DFT results

| Crystal | Symmetry | Theory | Volume [Å³ per atom] | observed |
|---|---|---|---|---|
| hcp Ho | - | DFT-HSE06 | 32.4 | volume = 31.12 Å³/atom (diffraction) |
| D03 GaFe₃ | - | OFR2 | 11.6 | GaFe3 (Pm-3m): volume = 12.67 Å³/atom (diffraction) |
| Mg₃SrSiN₄ | I4₁/a | optB86b-vdW | 12.6 | volume = 12.40 Å³/atom (293 K, diffraction) |
| D022 Ni₃V | - | vdW-DF3-opt2 | 11.0 | volume = 11.14 Å³/atom (diffraction) |
| LuNiSi3 | Cmmm | r2SCAN+D3 | 15.4 | - |
| FePS₃ | C2/m | DFT-r2SCAN | 20.3 | volume = 19.57 Å³/atom (diffraction) |
| CdI2-type TiCl2 | P-3m1 | optB88-vdW | 20.5 | - |
| Ga₄BaSe₇ | Pc | r2SCAN-L | 27.1 | volume = 26.01 Å³/atom (93 K, diffraction) |
| SrN₂O₆ | Pa3̄ | rVV10 | 13.1 | volume = 13.09 Å³/atom (diffraction) |
| NaInTe₂O₆ | Pbca | RPBE | 16.7 | volume = 14.96 Å³/atom (298 K, diffraction) |
| Li₂B₄O₇ | I4₁cd | optB86b-vdW | 8.9 | volume = 8.85 Å³/atom (diffraction) |
| MgCaSiO₄ olivine | - | PBE+D3 | 12.2 | volume = 12.24 Å³/atom (diffraction) |